Simulation summary

When monoclinic Ca$_2$Ge$_2$As$_3$P in C2 is calculated with r2SCAN meta-GGA, the average volume per atom is 25 Å³ per atom.

When orthorhombic CaTiO$_3$ in Pnma is calculated with r2SCANh, the average volume per atom is 11 Å³ per atom. When CaTiO3 (Pnma) is measured, the volume is 11.18 Å³/atom (diffraction).

When AgInTeSe in I212121 is calculated with r2SCAN+rVV10, the average volume per atom is 30 Å³ per atom.

When CuPt2Se4 in Fd-3m is calculated with r2SCAN+rVV10, the average volume per atom is 20 Å³ per atom.